At the r2SCAN+rVV10 level, rhodium(III) oxide hydroxide (Pmn2₁) shows a mass per unit volume of 6.93 g/cc and an atomization energy per atom of 4.53 eV/atom.
At the DFT-r2SCAN level, PbCd2O4 (Pbam) shows a magnetic moment per atom of 0.00 μB/atom.
According to DFT-r2SCAN, KNb₃O₆ (P-62m) has a magnetic moment per atom of 0.00 μB/atom.
According to DFT-r2SCAN, GdYSc₄Al₄ (P-42₁m) has a volume of 22.7 A^3/atom.
At the DFT-r2SCAN level, orthorhombic potassium cyanide (Pmmn) shows a volume of 22.6 A^3/atom.
According to DFT-r2SCAN, NaNi₃O₆ (P-31m) (remark: the magnetic order is undecided) has a magnetic moment per atom of 0.10 μB/atom.
At the DFT-HSE06 level, BaAuTeF (P4/nmm) shows a calculated Eg^dir of 1.46 eV.
At the HSEsol level, Ra₂SnBr₃Cl₃ (P31m) shows a ΔEf of -2.02 eV/atom.
At the DFT-HSE06 level, NaC₂O₂ (Immm) shows a calculated Eg^dir of 3.89 eV and a mass per unit volume of 2.02 g/cc.
At the r2SCAN+U level, Cs2CuMoF6 (Fm-3m) shows a largest atom-resolved magnetic moment of 1.78 μB, a net magnetization of 0.00 T and a min(E_non-FM) − EFM of -1 meV per magnetic atom.
According to DFT-HSE06, CsAgPdF₄ (I-4m2) has a calculated E_gap of 3.13 eV.
At the r2SCAN+U level, NaFe₅O₈ (P4₃32) (remark: the magnetic order is undecided) shows a largest atom-resolved magnetic moment of 3.92 μB, a net magnetization of 0.39 T and a min(E_non-FM) − EFM of -263 meV per magnetic atom.
According to r2SCAN+U, rubidium ferrite (P6₃22) has a largest atom-resolved magnetic moment of 3.65 μB, a net magnetization of 0.00 T and a min(E_non-FM) − EFM of -351 meV per magnetic atom. Experiment gives RbFeO2 (Pbca) an ordered moment of 3.925 μB (for Fe, neutron powder diffraction).
According to DFT-r2SCAN, KMgSb (P4/nmm) has a volume of 31.9 A^3/atom. As measured, it has a volume of 31.65 Å³/atom (diffraction).
According to the RPA on formation and cohesion (on PBEsol's orbitals), Zr₅Si₃ (I4/mcm) (remark: from hcp Zr) has a formation energy E_f at the RPA level of -0.82 eV/atom. As measured, Zr5Si3 (P63/mcm) has a formation enthalpy of -138 kcal/mol (298 K).
According to DFT-PBE, Li₅AlSi₂ (P-4m2) has a magnetic moment per atom of 0.00 μB/atom.
At the DFT-r2SCAN level, LiZr₂OsCu₂ (P-3m1) shows a calculated E_gap of 0.00 eV.
At the DFT-r2SCAN level, KLaTa₂O₇ (Amm2) shows a ΔEf of -3.20 eV/atom.
According to PBE0, Pb₂ZnF₆ (P-3m1) has a magnetic moment per atom of 0.00 μB/atom.
According to DFT-r2SCAN, MnMo2N3 (P4/mmm) has a volume of 10.9 A^3/atom.
According to r2SCAN+U, FeTiF₈ (C2/m) has a mass per unit volume of 3.28 g/cc and a decomposition energy ΔEd (compound minus competing phases) of 47 meV atom⁻¹.
According to a Pourbaix diagram (r2SCAN, with tabulated energies of ions and oxides), thorium oxide selenide (P4/nmm) has a peak proportion of atoms other than oxygen and hydrogen passing into solution or the gas phase in the −0.7 to 0.7 V window at pH 7 of 50 %, a volume of oxygen-bearing solid products relative to the original volume at the maximum Pourbaix decomposition energy (pH 7, −0.7 to 0.7 V) of 0.8 and a maximum Pourbaix decomposition energy at pH 7 from −0.7 to 0.7 V of 0.74 eV/atom.
According to r2SCAN+U, CsCoAlF₆ (C2/m) has a magnetic moment per atom of 0.00 μB/atom.
At the r2SCAN+rVV10 level, La₂PoI₂ (R-3m) shows a mass per unit volume of 6.20 g/cc, an atomization energy per atom of 4.32 eV/atom and a N(EF) of 0.56 per eV per atom.
At the HSEsol level, LiAlSiTe₄ (I-4) shows a calculated E_gap of 2.11 eV.
At the DFT-HSE06 level, CuN₂I (Pmn2₁) shows a calculated Eg^dir of 3.16 eV.
According to r2SCAN+rVV10, KCoBr₃ (R-3c) has a calculated E_gap of 1.53 eV.
At the DFT-r2SCAN level, FrSb₃F₁₀ (C2/m) shows a calculated E_gap of 2.51 eV.
At the r2SCAN+U level, RbMnF₄ (P4/mbm) shows a magnetic moment per atom of 0.67 μB/atom.
At the DFT-HSE06 level, Sr₂ScReO₆ (I4/m) shows a calculated Eg^dir of 0.80 eV.
According to DFT-HSE06, RbNaS (P4/nmm) has a magnetic moment per atom of 0.00 μB/atom.
According to DFT-PBE, HoCr2B6 (Immm) has a volume of 9.1 A^3/atom.